First-principles data

With r2SCAN+rVV10, we obtain for tetragonal platinum indium telluride (Pt2In2Te5) (I4/mmm) a net moment of 0.00 μB per atom. Calculations on tetragonal copper indium selenide (Cu5InSe4) (P-4) with r2SCAN+rVV10 yield a density of 6.78 g/cm³, an energy above competing phases of 85 meV/atom, a cohesive energy of 3.63 eV/atom and a states at Fermi level of 0.03 per eV per atom. As measured, YCrO4 (I41/amd) has a volume of 13.17 Å³/atom (diffraction). With r²SCAN, we obtain for zircon-type yttrium chromate(V) a volume of 13.2 Å³ per atom. Calculations on Mn2CoZn (Fm-3m) with r²SCAN yield a volume of 12.9 Å³ per atom. With r²SCAN, we obtain for tetragonal strontium cobalt niobium nitride (Sr3CoNbN4) (P-42m) an energy of formation of -0.82 eV per atom. Calculations on FeP3N6 (P63mc) with r2SCAN+rVV10 yield a density of 2.65 g/cm³, an energy above competing phases of 25 meV/atom and a cohesive energy of 4.82 eV/atom. With r²SCAN, we obtain for orthorhombic magnesium ruthenium oxide (MgRu2O5) (Imm2) a volume of 10.6 Å³ per atom. Calculations on triclinic Nb-W-Co compound NbWCo2 (P-1) with r²SCAN yield a volume of 14.1 Å³ per atom. With r²SCAN, we obtain for ScGeBO5 (P212121) a net moment of 0.00 μB per atom. With r²SCAN, we obtain for rhombohedral manganese iridium hydride (Mn2IrH6) (R-3m) a net moment of 0.00 μB per atom. Calculations on monoclinic FeIn2SiSe6 (C2/c) with r2SCAN+rVV10 yield a volume of 27.1 Å³ per atom. Calculations on monoclinic tungsten aluminum arsenide (WAl2As4) (P2_1) with r2SCAN+rVV10 yield a density of 6.25 g/cm³, an energy above competing phases of 91 meV/atom, a cohesive energy of 4.31 eV/atom and a states at Fermi level of 0.09 per eV per atom. Calculations on rhombohedral Ti-Mn-Co compound Ti2Mn3Co (R-3m) with r²SCAN yield a density of 6.25 g/cm³, a cohesive energy of 4.15 eV/atom and a states at Fermi level of 0.718 per eV per atom. With r2SCANh, we obtain for HgTa4O11 (Ima2) an energy of formation of -2.77 eV per atom. Calculations on rhombohedral sodium copper nickel oxide (NaCuNi3O8) (R-3m) with r2SCAN+U yield a gain of a spin spiral over the lowest collinear order of 3.7 meV per magnetic atom, a twist of the spin spiral of 213 ° per nm, a period of the spin spiral of 17 Å and an angle from collinear of the spiral's nearest spins that turn of 60 °. Calculations on monoclinic yttrium magnesium oxide (Y2MgO4) (P2_1/c) with the learned potential PET-MAD, at its own relaxed structure and not DFT's yield a volume in a learned potential, at its own relaxed structure of 13.89 Å³ per atom, a formation energy in a learned potential, at its own relaxed structures of -3.408 eV per atom and an energy above rivals in a learned potential, at its own relaxed structures of 226 meV per atom.